{"compound": "Ta2O5 (110)", "space_group": "Cmmm", "system": "film thickness 11.1 Å", "method": "PBE", "E_vac − E_CBM [eV]": 3.94, "measured": "Ta2O5 (phase not stated): electron affinity 3.2 eV"}
{"compound": "HgCd2SeTe2", "space_group": "I-4m2", "system": "(100) surface, 9.2 Å film", "method": "MACE-MPA-0 (machine-learned potential)", "specific surface energy [J m⁻²]": 0.15}
{"compound": "SnCs2I6 (111)", "space_group": "Fm-3m", "system": "film thickness 20.0 Å", "method": "r2SCAN+D3(BJ)-ATM", "ionization potential (IP) [eV]": 5.84, "measured": "SnCs2I6 (Fm-3m): ionisation energy 5.94 eV (powder, 300 K, UPS)"}
{"compound": "SnSi5C4Ge2", "space_group": "P3m1", "system": "Sn_Si^{0} (site 3 of 5), 36-atom host supercell", "method": "PBE", "D(E) averaged from about 0.4 eV below to about 0.4 eV above EF [states/eV per atom]": 0.205}